DFT results

Compound, Space group, Case, Functional, Remark, Cell volume per atom [Å^3/atom], experimental value
Pb2HgS2I2, C2/m, -, LDA, -, 30.1, -
LiRuSe3, R-3, -, SevenNet-l3i5 (machine-learned potential), -, 19.9, -
Ge2ZnS2Te, P-3m1, -, r²SCAN, -, 20.7, -
C10H10O2S2, C2/c, +0.75% (010) biaxial strain, HSE06+D3, -, 10.6, "unstrained C10H10O2S2 (C2/c): volume 10.54 Å³/atom (153 K, diffraction)"
MgPbSn2Se4, P2/m, -, LDA, -, 25.5, -
Zr3TaSe8, R-3m, -, GFN1-xTB (tight binding), doubtful: it relaxed to a cell whose proportions differ from the given one's by over 8%, 22.9, -
CI4 (carbon tetraiodide), C2/c, at 8 GPa, HSE06+D3, -, 26.6, -
SiN (silicon mononitride), Pnnm, -, GGA-PBEsol, -, 12.6, -
Ti6O, P-31m, -1.2% (11-20) biaxial strain, r²SCAN, -, 15.0, unstrained Ti6O (P-31m): volume 15.43 Å³/atom (diffraction)
BaPd2In5, Immm, -, GGA-PBEsol, -, 23.8, -
ZrNiSn, Cmcm, -, r²SCAN+D3(BJ), -, 18.5, ZrNiSn (F-43m): volume 18.91 Å³/atom (diffraction)
CrFeB4, P6/mmm, -, MS-PBEl, doubtful, 7.6, -
C13H11Br2N2Sb, Cm, -1% (001) biaxial strain, GGA-PBEsol, -, 13.1, "unstrained C13H11Br2N2Sb (Cm): volume 12.23 Å³/atom (120 K, diffraction)"
R-niobia, -, -0.75% (100) biaxial strain, r²SCAN+rVV10, -, 13.8, unstrained Nb2O5 (C2/m): volume 14.64 Å³/atom (diffraction)
MnAuAg, I4mm, -, GGA-PBEsol, -, 15.9, -
BaGeAs2O8, C2/m, -0.8% (001) biaxial strain, GGA-PBEsol, -, 13.8, -
TaRuP, Pnma, -, r²SCAN, -, 14.0, -
C6H12, P21/c, -, r²SCAN+D3(BJ), -, 7.4, "volume 8.02 Å³/atom (110 K, diffraction)"
NiCo2Ge2, P4/mbm, -, r²SCAN, -, 11.9, -
PdIr3Ge2, P-6m2, -, PET-OMat-S (machine-learned potential), -, 14.8, -
C9H6FNO3S, P-1, -, rVV10, -, 10.4, "volume 11.53 Å³/atom (298 K, diffraction)"
Sn4Ge2Se3Te3, P2/m, -, PET-OMat-S (machine-learned potential), -, 28.3, -
Y2BiS2, I4/mmm, -, r²SCAN, -, 28.3, -
RbK2Cu3Bi2, R-3m, -, r²SCAN, -, 30.0, -
2H-silver aluminum oxide, -, -1.2% (11-20) biaxial strain, r²SCAN, -, 10.8, unstrained AgAlO2 (P63/mmc): volume 11.09 Å³/atom (diffraction)
Sr2Lu2O5, P4/mmm, -, GGA-PBEsol, -, 15.7, -
InN, F-43m, -, B3LYP, -, 16.0, InN (P63mc): volume 15.39 Å³/atom (diffraction)
CuAgSb2O4, Pmn21, -, GGA-PBEsol, -, 14.2, -
AgCu7, Fm-3m, -, WC, -, 12.1, -
Zr2RuGe2, P4/mbm, -, HSEsol, -, 16.9, -
KMnCl3, Pm-3m, -, GGA-PBEsol, -, 23.8, -
NbS2 (niobium disulphide), P63/mmc, uniaxially strained by -2% along [11-20], rVV10, -, 19.5, -